1. D03-ordered triiron aluminide: r²SCAN theoretical E$_{gap}$ 0.00 eV; vs measured: band gap = 0 eV (metallic, no gap)
2. cubic BaZrO3 (space group Pm-3m): rev-vdW-DF2 theoretical E$_{gap}$ 3.16 eV; vs measured: band gap = 5.33 eV (cubic perovskite)
3. ordered Ge$_{0.1}$Si$_{0.9}$ (space group R3m): GFN1-xTB (tight binding) theoretical E$_{gap}$ 0.51 eV
4. ordered Hf$_{0.75}$Zr$_{0.25}$N (space group Cmmm), lattice parameters set to Hf$_{3}$TiN$_{4}$ values: PW91 theoretical E$_{gap}$ 0.00 eV
5. h-magnesium oxide (space group P6$_{3}$/mmc), B4-type starting model: PBEsol theoretical E$_{gap}$ 3.27 eV; vs measured: MgO (Fm-3m): band gap = 7.8 eV (direct)
6. delta1-molybdenum mononitride: revTPSS theoretical E$_{gap}$ 0.00 eV; vs measured: MoN (phase not stated): band gap = 0 eV (a metal, no gap)
7. cadmium silicon phosphide (space group P3m1), lattice parameters set to GeSiP$_{2}$ values: HSE06 theoretical E$_{gap}$ 0.00 eV; vs measured: unstrained CdSiP2 (I-42d): band gap = 2.2 eV
8. indium monosulfide, sheet: HSE06 theoretical E$_{gap}$ 2.60 eV
9. zinc germanium nitride (space group P2$_{1}$/c): PBE0 theoretical E$_{gap}$ 3.45 eV; vs measured: ZnGeN2 (Pna21): band gap = 3.2 eV
10. thortveitite-type manganese pyrovanadate, +1% equibiaxial strain in (100): PBE theoretical E$_{gap}$ 0.16 eV; vs measured: unstrained Mn2V2O7 (beta, monoclinic thortveitite-like, C2/m): band gap = 1.75 eV (powder, UV-vis diffuse reflectance)
11. MoHfLi$_{2}$O$_{6}$ (space group R3): r²SCAN theoretical E$_{gap}$ 3.45 eV
12. Cd$_{4}$Sn$_{2}$Se$_{3}$Te$_{3}$ (space group Cm), lattice parameters set to Sn$_{2}$Ge$_{4}$Se$_{3}$Te$_{3}$ values: PBEsol theoretical E$_{gap}$ 0.00 eV
13. CdPbTe$_{2}$ (space group P3m1): PBE theoretical E$_{gap}$ 0.85 eV
14. wurtzite AlSb (space group P63mc): PBEsol+D3 theoretical E$_{gap}$ 1.06 eV; vs measured: AlSb (F-43m): band gap = 1.62 eV (300 K)
15. NiCuCl$_{4}$ (space group Cmmm), lattice parameters set to CuFeCl$_{4}$ values: revPBE theoretical E$_{gap}$ 0.00 eV
16. SnHf$_{3}$O$_{8}$ (space group P$\bar{4}$m2): LDA theoretical E$_{gap}$ 2.35 eV
17. CuTe2I (space group P21/c), +4.5% shear strain between [001] and [010]: r2SCAN+D3(BJ) theoretical E$_{gap}$ 0.84 eV; vs measured: unstrained CuTe2I (P21/c): optical gap = 1.2 eV (single crystal, 298 K, spectral reflectance)
18. Fe$_{2}$RbS$_{3}$ (space group Cmcm): r²SCAN theoretical E$_{gap}$ 0.00 eV
19. L12-ordered Pt$_{3}$Cu: MS2 theoretical E$_{gap}$ 0.00 eV
20. tetratantalum hafnium pentacarbide (space group R$\bar{3}$m), +1% equibiaxial strain in (0001): PBE theoretical E$_{gap}$ 0.00 eV
21. ZnK4AsP (space group R3m): MS2 theoretical E$_{gap}$ 1.18 eV
22. ordered Si$_{2.5}$Ge$_{0.5}$N$_{4}$ (space group Pm), +1% equibiaxial strain in (001): PBE theoretical E$_{gap}$ 3.79 eV
23. ordered In$_{0.75}$Ga$_{0.25}$Se (space group P3m1), uniaxially strained by +2.4% along [1$\bar{1}$00]: r2SCAN+D4 theoretical E$_{gap}$ 0.57 eV
24. Ge$_{2}$SbGaTe$_{5}$ (space group P3m1), ordering with P3m1 symmetry, 40% of pairs unlike: rVV10 theoretical E$_{gap}$ 0.00 eV